According to r2SCAN, hexagonal ZnBC (space group P-6m2) has a formation energy of 0.26 eV per atom. According to PBE+U, GdNi9As5 (space group P63/mmc) has a formation energy of -0.40 eV per atom. According to PBEsol, BAl2Sb2As (space group P3m1) has a formation energy of 0.28 eV per atom. At the LDA level, cubic ordered Ta₀.₅Nb₀.₅V₂ (space group F-43m) (remark: doubtful: it includes the strain energy of another functional's geometry) shows a formation energy of -0.06 eV per atom. At the PET-OMat-S (machine-learned potential) level, trigonal PdNi₆Cu₂Sn₃ (space group P-3m1) shows a formation energy of -0.17 eV per atom. According to PBEsol, α-CsPbI₃ has a formation energy of -1.16 eV per atom. Measurements on CsPbI3 (Pnma) find a formation enthalpy of -538.9 kJ/mol (solution calorimetry in DMSO). At the revPBE level, monoclinic PbSiGe₂ (space group Cm) (remark: doubtful: it includes the strain energy of another functional's geometry) shows a formation energy of 0.23 eV per atom. According to PBEsol+D3(BJ), monoclinic Cs₆ZnSnS₆ (space group Cm) (remark: doubtful: it includes the strain energy of another functional's geometry) has a formation energy of -1.36 eV per atom. According to PET-MAD-S 1.6 (machine-learned potential), trigonal Sc₂Ge₂Se₅ (space group P-3m1) (remark: doubtful: it includes the strain energy of another functional's geometry) has a formation energy of -1.11 eV per atom. According to r2SCAN+rVV10, HfTiNb2Si4 (space group Pmmm) (remark: doubtful: it includes the strain energy of another functional's geometry) has a formation energy of -0.41 eV per atom. According to PBEsol, Co3Pt2Ni2 (space group I4/mmm) (remark: doubtful: it includes the strain energy of another functional's geometry) has a formation energy of 0.00 eV per atom. According to MACE-MPA-0+D3(BJ) (machine-learned potential), cubic ordered Ba₀.₅Sr₀.₅TiO₃ (space group Fm-3m) has a formation energy of -3.35 eV per atom.